## YZrTaV [#25]
PBE results
formation energy: 0.46 eV atom⁻¹

## CsLuF4 [#166], on the lattice of RbLuF4
PBE0@PBE results
calculated minimum direct band gap: 10.76 eV

## Ti4Nb4Si5Ge3 [#6]
PET-OMat-S (machine-learned potential) results
V/N: 16.0 Å³/atom

## As2Sb2SeTe5 [#6], -1% biaxial strain in the (001) plane
SevenNet-0+D3(BJ) (machine-learned potential) results
E_strain: 0.802 meV per atom
half-trace of the in-plane stress tensor (compression negative): -0.439 GPa

## KBi2 [#227]
PBEsol results
formation energy: -0.30 eV atom⁻¹

## AuSn2Sb2 [#15]
PBEsol results
V/N: 25.1 Å³/atom

## body-centered cubic Ag
PBEsol results
lattice constant a: 3.225 Å
density: 10.68 g/cm3
mean nearest-neighbour distance: 2.793 Å
measured: Ag (Fm-3m): density 10490 kg/m³ (>99% pure)

## VSn3S7Se [#156]
LDA results
remark: doubtful: it includes the strain energy of another functional's geometry
formation energy: -0.53 eV atom⁻¹

## AlBN2 [#38], at 1 GPa
rev-vdW-DF2 results
lattice constant a: 2.790 Å
b lattice parameter: 5.991 Å
lattice parameter c: 4.993 Å
density: 2.619 g/cm3
mean nearest-neighbour distance: 1.536 Å
d_min(N–first shell): 1.419 Å

## Ruddlesden–Popper Sr3Ir2O7 [#68], +2% uniaxial strain along [100], other dimensions held
r²SCAN results
mean nearest-neighbour distance: 2.128 Å
d_min(O–first shell): 2.015 Å
longest O bond length in the first coordination shell: 2.031 Å

## B2 RuAl [#221]
SevenNet-0 (machine-learned potential) results
Hill-averaged shear modulus GH: 57.54 GPa
E_VRH: 155.8 GPa
elastic stiffness c11: 241.2 GPa
elastic stiffness c12: 144.9 GPa
elastic stiffness c44: 64.84 GPa
Poisson's ratio from the Hill-averaged bulk and shear moduli: 0.353
measured: shear modulus 106 GPa (polycrystal, experimental column of Table 8), Young's modulus 271 GPa (polycrystal, experimental column of Table 8), Poisson's ratio 0.28 (polycrystal, experimental column of Table 8)

## MnCo [P-6m2], +1.5% uniaxial strain along [0001]
LDA results
average DOS within approximately ±0.2 eV of the Fermi level: 1.267 states/eV per atom
avg. Fermi velocity vF: 3.298 10⁵ m/s
E_strain: 3.736 meV per atom
uniaxial stress σ (positive in tension): 8.117 GPa

## Ca2ZrPbO6 [Fm-3m]
PBEsol results
V/N: 14.1 Å³/atom

## AgCuSn2 [#25]
PET-MAD-S 1.6 (machine-learned potential) results
formation energy: 0.23 eV atom⁻¹

## rhombohedral Sb [R-3m], +0.5% uniaxial strain along [11-20]
MS2 results
E_strain: 0.137 meV per atom
uniaxial stress σ (positive in tension): 0.276 GPa

## Sc8P3I3 [#12], -1% uniaxial strain along [001]
SevenNet-0 (machine-learned potential) results
E_strain: 0.420 meV per atom
uniaxial stress σ (positive in tension): -0.567 GPa

## FeB [Pnma], -4.5% uniaxial strain along [100]
WC results
average DOS within approximately ±0.2 eV of the Fermi level: 0.724 states/eV per atom
spin polarization around the Fermi energy: -77.22 %
largest atomic spin magnetic moment: 1.150 μ_B
measured: unstrained FeB (Pnma): ordered moment 1.1 μB (for Fe, 4 K, magnetisation)

## TiRu3CN3 [#156]
PBE results
average DOS within approximately ±0.2 eV of the Fermi level: 0.561 states/eV per atom

## BaSrHf2O6 [#225]
rSCAN results
calculated minimum direct band gap: 4.269 eV

## spinel Y2CdS4 [#227], +0.5% biaxial strain in the (001) plane
PBEsol results
lowest optical phonon frequency at Γ (imaginary shown as negative): 52.54 1/cm

## wurtzite BP [P63mc]
vdW-DF-C09 results
Debye temperature from elastic constants: 1049 K
measured: BP (F-43m): Debye temperature 985 K

## HfZr2TiN4 [#8]
SevenNet-l3i5 (machine-learned potential) results
transverse elastic wave velocity in the polycrystal: 3.933 km/s
Debye temperature from elastic constants: 577.4 K

## HfGeSi4N8 [#6]
HSE06@PBE results
calculated bandgap energy: 4.18 eV

## Cs2Te3 [#36]
PBE results
remark: doubtful: it includes the strain energy of another functional's geometry
formation energy: -0.74 eV atom⁻¹

## ordered Cd0.75Zn0.25Te [#215]
Stillinger-Weber (force field) results
bulk modulus K: 45 GPa

## ScGaO3 [#194], +1% biaxial strain in the (0001) plane
PBEsol results
reciprocal of the direction-averaged inverse hole effective mass: 1.047 m0
E_strain: 1.970 meV per atom
half-trace of the in-plane stress tensor (compression negative): 2.920 GPa

## PtBi2 [P31m]
PBEsol results
average DOS within approximately ±0.4 eV of the Fermi level: 0.412 states/eV per atom

## BZrN2Cl [I-4m2]
LDA results
static relative permittivity: 17.9

## Hf2TiC3 [#164], -1.5% biaxial strain in the (0001) plane
PBE results
lattice constant a: 3.177 Å
lattice parameter c: 7.928 Å
density: 10.56 g/cm3
mean nearest-neighbour distance: 2.248 Å
d_min(Ti–first shell): 2.210 Å
longest Ti bond length in the first coordination shell: 2.210 Å

## ZrTi3Se5Te3 [#156]
LDA results
remark: doubtful: it includes the strain energy of another functional's geometry
formation energy: -1.02 eV atom⁻¹

## ordered Al0.5Ga0.5As [#9]
PBEsol results
V/N: 23.0 Å³/atom

## Hf3Zr2TiN6 [#8], +0.5% uniaxial strain along [100]
PBE results
V/N: 11.6 Å³/atom